How well do first-principles methods describe L12 ThIn3?

Volume
- calculated, r2SCAN: 26.36 Å³/atom
- measured: 30.51 Å³/atom (diffraction)

Density
- calculated, r2SCAN: 9.08 g/cm³
- measured: 9.25 g/cm³ (L12, 298 K, X-ray powder diffraction)